First-principles data

compound & space group & case & experimental value & functional & remark & result \\
\hline
Co$_2$YP$_2$ & I4/mmm, no. 139 & - & - & r2SCAN+SOC & - & total magnetic moment per atom 0.32 μB/atom \\
Na$_2$RbLiS$_2$ & P4mm, no. 99 & - & - & hybrid DFT (HSE06) & - & atomic volume 25.4 Å³/atom \\
SnAgScS$_3$ & Cmc2$_1$, no. 36 & - & - & hybrid DFT (HSE06) & - & maximum phonon frequency at Γ (simulation cell) 351.8 cm⁻¹ \\
Fe$_5$W$_3$ & P4/mmm, no. 123 & at a pressure of 1.5 GPa & - & DFT (PBEsol) & - & total magnetic moment per atom 1.12 μB/atom \\
WNi4 & R-3m & - & - & r2SCAN+SOC & - & theoretical bandgap energy 0.00 eV \\
CuRhTi$_4$ & Cmmm, no. 65 & - & - & HSE03+SOC & - & mean density of states in a window of roughly ±0.2 eV centred on E$_F$ 0.398 states/eV per atom \\
ordered BeS$_{0.5}$Se$_{0.5}$ & P$\bar{4}$m2, no. 115 & at a pressure of 8 GPa & - & hybrid DFT (HSE06) & - & atomic volume 14.4 Å³/atom \\
V3Fe & Pm-3n & - & - & hybrid DFT (HSE06) & - & theoretical bandgap energy 0.00 eV \\
Y2TaNbO8 & P2 & - & - & SevenNet-0+D3(BJ) (machine-learned potential) & - & atomic volume 12.4 Å³/atom \\
WIn$_6$O$_{12}$ & R$\bar{3}$, no. 148 & +3% (0001) biaxial strain & unstrained WIn6O12 (R-3): volume = 12.19 Å³/atom (diffraction) & r2SCAN+D3(BJ)-ATM & - & atomic volume 12.7 Å³/atom \\
Mo$_5$Nb & Cmmm, no. 65 & - & - & DFT (PBEsol) & - & mean density of states in a window of roughly ±0.2 eV centred on E$_F$ 0.531 states/eV per atom; arithmetic mean of the Voigt and Reuss shear moduli 118.2 GPa; VRH-averaged elastic modulus E 308.4 GPa; VRH Poisson's ratio 0.305; isotropic aggregate V$_P$ 6.448 km s⁻¹; polycrystalline transverse sound velocity 3.415 km s⁻¹ \\
RuAg$_2$Br$_6$ & R$\bar{3}$, no. 148 & - & - & r2SCAN+rVV10 & without LO-TO splitting & maximum zone-center phonon frequency (no LO-TO splitting) 222 cm⁻¹ \\
InNbTa$_2$ & P4/mmm, no. 123 & in the unit cell of Zr$_2$NbIn & - & hybrid DFT (HSE06) & doubtful & mean carrier speed at the Fermi energy 4.008 10⁵ m/s \\
Co$_2$Mo & Fd$\bar{3}$m, no. 227 & - & - & MS0 & - & mean density of states in a window of roughly ±0.2 eV centred on E$_F$ 1.009 states/eV per atom; DOS spin polarization near E$_F$ 11.51 %; maximum local spin moment 1.636 Bohr magnetons \\
AsSeCl & P2$_1$/m, no. 11 & - & - & TASK & - & m$_h$* (harmonic average over directions) 1.857 m_e \\
Zr2TiIr2In3 & Amm2 & - & - & DFT (PBEsol) & - & heat of formation -0.59 eV per atom \\
NiRuHfSi$_2$ & I$\bar{4}$m2, no. 119 & - & - & DFT-LDA & - & atomic volume 13.9 Å³/atom \\
zinc metasilicate & Amm2, no. 38 & - & - & revTPSS & - & average electron effective mass 0.40 m_e \\
Bi$_2$SmO$_4$Cl & P4/mmm, no. 123 & - & - & DFT (r2SCAN) & doubtful: the cell isn't fully relaxed & lowest ω$_{opt}$(Γ) (< 0 if imaginary) 57.15 cm⁻¹ \\
Al$_2$InP$_2$Sb & I$\bar{4}$m2, no. 119 & at a pressure of 2 GPa & - & BEEF-vdW & - & atomic volume 25.0 Å³/atom \\
OsGe & P213 & - & - & PET-MAD-S 1.6 (machine-learned potential) & without LO-TO splitting & maximum zone-center phonon frequency (no LO-TO splitting) 326 cm⁻¹ \\
HgSnS$_2$ & R3m, no. 160 & - & - & PBE0 & - & theoretical bandgap energy 1.76 eV \\
InAgAuPd & P4$_2$/mmc, no. 131 & - & - & SevenNet-0 (machine-learned potential) & without LO-TO splitting & maximum zone-center phonon frequency (no LO-TO splitting) 137 cm⁻¹ \\
PtSnS$_3$Te & P3m1, no. 156 & - & - & r2SCAN-L & - & theoretical bandgap energy 0.00 eV \\
chalcopyrite silver aluminum telluride & - & -0.8% (110) biaxial strain & - & r2SCAN+D3(BJ) & - & strain energy E$_s$ 0.949 meV/atom; ⟨σ$_∥$⟩ (tension positive) -0.628 GPa \\
CAsO$_3$ & R$\bar{3}$m, no. 166 & - & - & r2SCAN+D3(BJ) & - & average electron effective mass 0.31 m_e \\
AgPdRhTi & Pmmm, no. 47 & in the unit cell of ZrRhPdAg & - & DFT (r2SCAN) & - & mean density of states in a window of roughly ±0.2 eV centred on E$_F$ 0.380 states/eV per atom; mean carrier speed at the Fermi energy 2.780 10⁵ m/s \\
D022 Ni$_3$Ta & I4/mmm, no. 139 & +2.4% (100) biaxial strain & unstrained Ni3Ta (I4/mmm): volume = 12.26 Å³/atom (diffraction) & DFT-LDA & - & atomic volume 11.8 Å³/atom \\
Sc5AuS8 & F-43m & - & - & r2SCAN+SOC & - & atomic volume 21.8 Å³/atom \\
InFe$_2$MoN & P4/mmm, no. 123 & - & - & DFT (PBEsol) & - & atomic volume 12.4 Å³/atom \\
AlZnIrTi & F$\bar{4}$3m, no. 216 & - & - & CAM-B3LYP & - & theoretical bandgap energy 2.83 eV \\
ordered Sn$_{2.5}$Ge$_{0.5}$C$_2$ & Cm, no. 8 & - & - & DFT (r2SCAN) & - & heat of formation 0.70 eV per atom \\